Within r²SCAN, Co15Ti2Y2(0001) surface (R-3m, no. 166) is found to have a surface energy per unit area of 2.17 J m-2.
Experimentally, FeS2 (Pnnm) has a density of 4.9 g/cm³ (marcasite, specific gravity) and a cohesive energy of 3.92 eV per atom (marcasite). Within r²SCAN+rVV10, orthorhombic iron disulfide is found to have a theoretical density of 4.97 g cm⁻³, a formation energy ΔEcp relative to the most competing phases of -141 meV/atom and an atomisation energy per atom of 4.26 eV atom⁻¹.
As measured, As4Ta5 (I4/m) has a volume of 18.29 Å³/atom (diffraction). As4Ta5 (I4/m, no. 87) was studied in r²SCAN+rVV10, where its volume per atom equals 18.3 A^3/atom.
Within HSE06, Sc3MoO6 (R-3) is found to have a maximum local magnetic moment of 1.68 μ_B, a saturation magnetization of 0.00 T and an energetic preference for ferromagnetism over the lowest-lying alternative ordering of -4 meV per magnetic atom.
Ba3Co(CN)3 (P63/m) was studied in Boltzmann equation in r²SCAN, where its coherence fraction κC/(κP + κC) at 300 K from r2SCAN BTE calculations equals 5.77 %, its lattice thermal conductivity anisotropy ratio κ_max/κ_min at 300 K (BTE, r2SCAN) equals 2.01, its lowest directional κL at 300 K (r2SCAN, phonon BTE) equals 2.08 W m⁻¹ K⁻¹, its average phonon broadening relative to mode frequency at 300 K from the BTE with the r2SCAN functional equals 3.01 % and its κl,avg (300 K, phonon BTE, r2SCAN) equals 2.78 W m⁻¹ K⁻¹.
A (010)-oriented surface of tin monoxide (SnO) (Pca2_1, no. 29) was studied in r²SCAN+rVV10, where its surface energy per unit area equals 0.20 J m-2.
orpiment (As2S3) (P21/c) was studied in r²SCAN+rVV10, at 300 K, where its electron density-of-states effective mass equals 3.64 m_0 and its hole DOS mass equals 2.06 m_0.
niobium oxide arsenate (NbAsO5) (C2/c, no. 15) was studied in r²SCAN+rVV10, where its formation energy from the elements equals -2.11 eV atom⁻¹.
Within r²SCAN+rVV10, Dy4Ni2Hg5 (P2/m) is found to have a volume per atom of 21.9 A^3/atom.
CuS4Zr2 (Fd-3m, no. 227) was studied in r²SCAN, where its formation energy from the elements equals -1.55 eV atom⁻¹.
Within r²SCAN, FLaTe(10-13) surface (P6_3/mmc, no. 194) is found to have a surface energy per unit area of 0.63 J m-2.
Within perturbation theory (r²SCAN), Ca3Se4Sn (P4/mmm, no. 123) is found to have an electronic contribution to the dielectric constant as entered in AMSET of 10.9.
BaCuGa (P2_13, no. 198) was studied in rev-vdW-DF2, where its volume per atom equals 25.6 A^3/atom.
NiSc3Si3(20-1) surface (C2/m, no. 12) (without spin polarization) was studied in r²SCAN, where its work function φ equals 3.02 eV.
Al5Se8 (F-43m, no. 216) (gap: HSE06, wavelength: 193, period: 100, width: 30, height: 150) was studied in an index that was given by hand (remark: with an index that was given by hand), where its extinction ratio of the wire grid at 193 nm equals 27.8 dB, its wire-grid polarizer transmittance at 193 nm equals 28 %, its real part of the film's complex refractive index at 193 nm equals 2.22 and its extinction coefficient κ of the film at a wavelength of 193 nm equals 1.91.
magnesium orthovanadate (Mg3V2O8) (Cmce, no. 64) was studied in r²SCAN+U+rVV10, where its shear modulus equals 72 GPa and its Young's modulus E equals 181 GPa.